Compound & Symmetry & Case & experimental value & Functional & V/N [Å³/atom] \\
\hline
TiIrSi$_{2}$ & Pmn2$_{1}$ & - & - & GGA-PBE & 14.3 \\
CrFe4B2Si & I4/mcm & - & - & GGA-PBEsol & 9.5 \\
Ta2O5 & Cmmm & - & Ta2O5 (Pmmm): volume 12.73 Å³/atom (diffraction) & MACE-MPA-0 (machine-learned potential) & 14.2 \\
Ta2Nb2VMoN6 & P-6 & +2% uniaxial strain along [0001] & - & r²SCAN & 11.1 \\
TaW$_{3}$ & Pm-3n & -2% biaxial strain in the (110) plane & - & PET-OMAD-S (machine-learned potential) & 16.1 \\
SnSi$_{3}$CGe$_{3}$ & Amm2 & +2% uniaxial strain along [010] & - & GGA-PBEsol & 18.4 \\
TiC & P3m1 & - & TiC (Fm-3m): volume 10.13 Å³/atom (diffraction) & GFN1-xTB (tight binding) & 10.7 \\
InGa2AlP4 & Pm & - & - & LDA & 21.0 \\
ordered Mg$_{0.5}$Zn$_{0.5}$Cl$_{2}$ & C2/m & +3.6% biaxial strain in the (100) plane & - & CHGNet 0.3.0+D3(BJ) (machine-learned potential) & 22.6 \\
B2 YAu & Pm-3m & - & volume 22.54 Å³/atom (diffraction) & PET-OMat-S (machine-learned potential) & 23.4 \\
NiAs-type PtBi & P63/mmc & - & volume 22.13 Å³/atom (diffraction) & rev-vdW-DF2 & 24.0 \\
Zn2SnGeO6 & R3 & -0.75% biaxial strain in the (10-10) plane & - & rigid-ion Morse (force field) & 10.1 \\
Se (selenium) & Pm-3m & - & Se (P21/c): volume 29.25 Å³/atom (150 K, diffraction) & GGA-PBE & 23.5 \\
Mg3Cd2Zn3O8 & P3m1 & +3% uniaxial strain along [1-100] & - & MACE-MPA-0 (machine-learned potential) & 13.5 \\
In2Ga2SSe3 & P3m1 & -1% biaxial strain in the (0001) plane & - & PET-MAD-S 1.6+D3(BJ) (machine-learned potential) & 25.6 \\
Cs2PdC2 & P-3m1 & - & volume 29.02 Å³/atom (diffraction) & PET-OMAD-S (machine-learned potential) & 28.2 \\
brookite titanium dioxide & - & -0.5% biaxial strain in the (001) plane & unstrained TiO2 (Pbca): volume 10.72 Å³/atom (diffraction) & GGA-PBEsol & 10.6 \\
BaPbSn2O6 & Pmm2 & - & - & GGA-PBEsol & 13.9 \\
HfTi3O8 & C2/m & +1.5% uniaxial strain along [001] & - & GGA-PBE & 11.2 \\
ordered Sc$_{0.6}$Al$_{0.4}$N & R-3m & -3% biaxial strain in the (0001) plane & - & AM05 & 9.6 \\
Bi$_{2}$O$_{2}$Se (bismuth oxyselenide) & I4/mmm & - & volume 18.49 Å³/atom (diffraction) & GGA-PBE & 19.1 \\
Ga$_{3}$ScO$_{6}$ & R-3 & R-3 order with 29% unlike pairs & - & r²SCAN & 10.1 \\
ordered In$_{0.2}$Ga$_{0.4}$Al$_{0.4}$N & R3m & -0.8% biaxial strain in the (11-20) plane & - & r²SCAN & 11.7 \\
SnO (tin monoxide) & Pmn2$_{1}$ & - & SnO (P4/nmm): volume 17.48 Å³/atom (diffraction) & rev-vdW-DF2 & 19.0 \\
cubic Laves phase SrPd2 & Fd-3m & - & volume 19.77 Å³/atom (diffraction) & GGA-PBEsol & 19.6 \\
cubic double perovskite cesium silver indium bromide & - & - & - & PET-MAD-S 1.6 (machine-learned potential) & 33.7 \\
cubic perovskite lithium niobate & - & - & LiNbO3 (R3c): volume 10.62 Å³/atom (diffraction) & AM05 & 12.2 \\
Cu$_{2}$In$_{3}$Sn & Amm2 & at 3 GPa & - & PET-OMat-S (machine-learned potential) & 20.4 \\
ordered Si$_{0.5}$Ge$_{0.5}$ & Cm & - & - & GGA-PBEsol & 21.5 \\
Sr$_{3}$Ti$_{2}$SnO$_{9}$ & P4/mmm & - & - & SevenNet-l3i5 (machine-learned potential) & 12.8 \\
ordered Cd$_{2}$Ge$_{0.5}$Si$_{0.5}$O$_{4}$ & P3m1 & - & - & SevenNet-l3i5 (machine-learned potential) & 14.2 \\
B2 MgSc & Pm-3m & - & - & PET-MAD-S 1.6 (machine-learned potential) & 23.4 \\